Computed values

SnZnS₂ (R-3m, #166), +1% [0001] uniaxial strain
functional: rev-vdW-DF2
cell volume per atom: 25.1 Å³ per atom

cubic strontium stannate (Pm-3m, #221), in the BaSnO₃ lattice
functional: GLLB-SC
remark: doubtful
direction-averaged hole mass m_h (harmonic mean): 1.343 m0

InAl2As3 (P3m1)
functional: revPBE+D3
cell volume per atom: 25.1 Å³ per atom

chromium(III) chloride, 2D slab
functional: PBEsol
remark: without LO-TO splitting
ω_max(Γ): 383 1/cm

InGaP₂ (Fdd2, #43)
functional: GFN1-xTB (tight binding)
cell volume per atom: 24.1 Å³ per atom

LiSi₂N₃ (Cmc2₁, #36)
functional: LDA
longest Li–X distance (X = first-shell neighbor): 2.163 angstrom

NaAlGe (F-43m, #216)
functional: MACE-MPA-0 (machine-learned potential)
cell volume per atom: 21.7 Å³ per atom
observed: NaAlGe (P4/nmm): volume 21.46 Å³/atom (diffraction)

beta-sodium disulfide, pressure: 6 GPa
functional: optB88-vdW
conduction-band effective mass: 0.52 m0

BaCaAg₂Si₂ (Pmm2, #25)
functional: PBEsol
density: 5.058 g/cm³
avg. NN distance r_NN: 2.752 angstrom
lattice parameter along the a axis: 4.349 angstrom
cell length b: 4.475 angstrom
c-axis lattice parameter: 7.581 angstrom
Ag-site bond length averaged over the 3 nearest neighbours: 2.519 angstrom

Al₄Se₃S (P3m1, #156)
functional: PET-OMat-S+D3(BJ) (machine-learned potential)
bulk elastic modulus: 30 GPa

SrFe₂P₄O₁₄ (P-1, #2), under biaxial strain of +1.5% in the (001) plane
functional: PBEsol
remark: not the ground state; doubtful
conduction-band effective mass: 6.67 m0

Zr₂Se₃S, 2D slab, biaxially strained in plane by -1.5%
functional: PBEsol
avg. NN distance r_NN: 2.597 angstrom
thickness excluding van der Waals radii: 3.249 angstrom
d_min(Zr–first shell): 2.530 angstrom
longest Zr–X distance (X = first-shell neighbor): 2.680 angstrom

InGaScAlO₆ (R3, #146), +1.5% [0001] uniaxial strain
functional: PBE
strain energy: 1.579 meV per atom
axial stress under uniaxial loading (tensile positive): 3.336 GPa

ZnB₄Sn (Pmmm, #47)
functional: TPSS
density of states within about 0.2 eV of the Fermi energy: 0.208 states/eV per atom

GeSi3O8 (Fmm2)
functional: SevenNet-0 (machine-learned potential)
cell volume per atom: 18.7 Å³ per atom

Ti₄ZnSnN₂ (P-6m2, #187), under biaxial strain of +1% in the (0001) plane
functional: optB86b-vdW
cell volume per atom: 13.8 Å³ per atom

NbMo3N4 (P-3m1)
functional: PET-OMAD-S (machine-learned potential)
elastic constant C44: 269.9 GPa

Fe₄S₂TeSe (P-6m2, #187)
functional: PBE
density of states within about 0.2 eV of the Fermi energy: 0.959 states/eV per atom

Ni₃Fe (R-3m, #166), -3.6% [0001] uniaxial strain
functional: PBE
density of states within about 0.2 eV of the Fermi energy: 1.200 states/eV per atom
avg. Fermi velocity v_F: 2.660 10⁵ m/s
spin polarization ratio near the Fermi energy: -67.02 %
largest on-site spin moment: 2.439 Bohr magnetons
observed: unstrained Ni3Fe (phase not stated): ordered moment 2.91 μB (for Fe)

calcite-type vanadium borate
functional: RPBE+U
largest on-site spin moment: 1.932 Bohr magnetons

Cr (Im-3m)
functional: PBEsol
bulk elastic modulus: 282 GPa
observed: bulk modulus 200 GPa (bcc, powder, 300 K, XRD compression curve in DAC)

Cs₂ZrBr₃I₃ (R3m, #160)
functional: PBEsol
remark: doubtful
conduction-band effective mass: 1.24 m0

LaZnSn (Ima2), -0.8% uniaxial strain along [010]
functional: PBEsol
lattice parameter along the a axis: 4.683 angstrom
cell length b: 7.961 angstrom
c-axis lattice parameter: 8.059 angstrom
density: 7.140 g/cm³
avg. NN distance r_NN: 2.795 angstrom
d_min(Zn–first shell): 2.532 angstrom

PbHgSSe (Pmm2, #25)
functional: AM05
remark: doubtful: it includes the strain energy of another functional's geometry
formation energy per atom: -0.21 eV per atom